First-principles data

With r²SCAN, we obtain for Zr2Cu (I4/mmm) (remark: metallic, and in good metals electrons carry most of the heat) an electronic heat conductivity λ_e at 300 K by the Wiedemann–Franz–Lorenz law of 21 W/m·K, a bulk modulus divided by modulus of rigidity of 2.37, a longitudinal speed of sound of 5.03 km/s, a transverse sound velocity of 2.61 km/s, an average acoustic velocity of 2.93 km/s, a θ_Debye of 325 K and a minimum lattice thermal conductivity of 0.79 W/m·K. With r²SCAN, we obtain for Zr3ZnO (Cmcm) (remark: metallic, and in good metals electrons carry most of the heat) an electronic heat conductivity λ_e at 300 K by the Wiedemann–Franz–Lorenz law of 13 W/m·K, a bulk modulus divided by modulus of rigidity of 1.76, a longitudinal speed of sound of 6.01 km/s, a transverse sound velocity of 3.42 km/s, an average acoustic velocity of 3.80 km/s, a θ_Debye of 440 K and a minimum lattice thermal conductivity of 1.1 W/m·K. Calculations on BaNiCuSi (P-6m2) with r²SCAN (remark: metallic, and in good metals electrons carry most of the heat) yield an electronic heat conductivity λ_e at 300 K by the Wiedemann–Franz–Lorenz law of 36 W/m·K, a bulk modulus divided by modulus of rigidity of 2.45, a longitudinal speed of sound of 4.38 km/s, a transverse sound velocity of 2.25 km/s, an average acoustic velocity of 2.52 km/s, a θ_Debye of 275 K and a minimum lattice thermal conductivity of 0.66 W/m·K. Calculations on Mg3NiRh2 (Cmmm) with r²SCAN (remark: metallic, and in good metals electrons carry most of the heat) yield an electronic heat conductivity λ_e at 300 K by the Wiedemann–Franz–Lorenz law of 130 W/m·K, a bulk modulus divided by modulus of rigidity of 1.87, a longitudinal speed of sound of 5.53 km/s, a transverse sound velocity of 3.09 km/s, an average acoustic velocity of 3.44 km/s, a θ_Debye of 421 K and a minimum lattice thermal conductivity of 1.1 W/m·K. Calculations on HfGe (Cmcm) with r²SCAN (remark: metallic, and in good metals electrons carry most of the heat) yield an electronic heat conductivity λ_e at 300 K by the Wiedemann–Franz–Lorenz law of 27 W/m·K, a bulk modulus divided by modulus of rigidity of 2.03, a longitudinal speed of sound of 4.42 km/s, a transverse sound velocity of 2.41 km/s, an average acoustic velocity of 2.69 km/s, a θ_Debye of 305 K and a minimum lattice thermal conductivity of 0.75 W/m·K. With r²SCAN, we obtain for Nb2VAu2 (I4/mmm) (remark: metallic, and in good metals electrons carry most of the heat) an electronic heat conductivity λ_e at 300 K by the Wiedemann–Franz–Lorenz law of 16 W/m·K, a bulk modulus divided by modulus of rigidity of 4.59, a longitudinal speed of sound of 4.42 km/s, a transverse sound velocity of 1.82 km/s, an average acoustic velocity of 2.06 km/s, a θ_Debye of 239 K and a minimum lattice thermal conductivity of 0.68 W/m·K. Calculations on Mg2HfZrRh4 (P4/mmm) with r²SCAN (remark: metallic, and in good metals electrons carry most of the heat) yield an electronic heat conductivity λ_e at 300 K by the Wiedemann–Franz–Lorenz law of 60 W/m·K, a bulk modulus divided by modulus of rigidity of 2.24, a longitudinal speed of sound of 5.31 km/s, a transverse sound velocity of 2.81 km/s, an average acoustic velocity of 3.14 km/s, a θ_Debye of 371 K and a minimum lattice thermal conductivity of 0.96 W/m·K. Calculations on orthorhombic ScRuSi with r²SCAN (remark: metallic, and in good metals electrons carry most of the heat) yield an electronic heat conductivity λ_e at 300 K by the Wiedemann–Franz–Lorenz law of 11 W/m·K, a bulk modulus divided by modulus of rigidity of 2.82, a longitudinal speed of sound of 6.29 km/s, a transverse sound velocity of 3.09 km/s, an average acoustic velocity of 3.47 km/s, a θ_Debye of 410 K and a minimum lattice thermal conductivity of 1.1 W/m·K. As measured, it has a Debye temperature of 388 K (orthorhombic Co2P-type (TiNiSi-type), calorimetric, low-temperature specific heat). Calculations on Sc3Ni2In3 (P-62m) with r²SCAN (remark: metallic, and in good metals electrons carry most of the heat) yield an electronic heat conductivity λ_e at 300 K by the Wiedemann–Franz–Lorenz law of 22 W/m·K, a bulk modulus divided by modulus of rigidity of 1.96, a longitudinal speed of sound of 4.88 km/s, a transverse sound velocity of 2.69 km/s, an average acoustic velocity of 3.00 km/s, a θ_Debye of 335 K and a minimum lattice thermal conductivity of 0.80 W/m·K. With r²SCAN, we obtain for SrTaIr (P4/nmm) (remark: metallic, and in good metals electrons carry most of the heat) an electronic heat conductivity λ_e at 300 K by the Wiedemann–Franz–Lorenz law of 39 W/m·K, a bulk modulus divided by modulus of rigidity of 1.84, a longitudinal speed of sound of 3.23 km/s, a transverse sound velocity of 1.81 km/s, an average acoustic velocity of 2.02 km/s, a θ_Debye of 204 K and a minimum lattice thermal conductivity of 0.44 W/m·K. With r²SCAN, we obtain for LaRhAl4Si2 (P4/mmm) (remark: metallic, and in good metals electrons carry most of the heat) an electronic heat conductivity λ_e at 300 K by the Wiedemann–Franz–Lorenz law of 21 W/m·K, a bulk modulus divided by modulus of rigidity of 1.85, a longitudinal speed of sound of 6.27 km/s, a transverse sound velocity of 3.51 km/s, an average acoustic velocity of 3.91 km/s, a θ_Debye of 443 K and a minimum lattice thermal conductivity of 1.1 W/m·K. In the lab, it shows a Debye temperature of 414 K (tetragonal, isostructural to EuRhAl4Si2, single crystal, calorimetric, heat capacity). With r²SCAN, we obtain for Co4Ga (I4/m) (remark: metallic, and in good metals electrons carry most of the heat) a Wiedemann–Franz estimate of the electron thermal conductivity in PBEsol at 300 K of 98 W/m·K, a bulk modulus divided by modulus of rigidity of 2.67, a longitudinal speed of sound of 5.58 km/s, a transverse sound velocity of 2.79 km/s, an average acoustic velocity of 3.13 km/s, a θ_Debye of 414 K and a minimum lattice thermal conductivity of 1.2 W/m·K.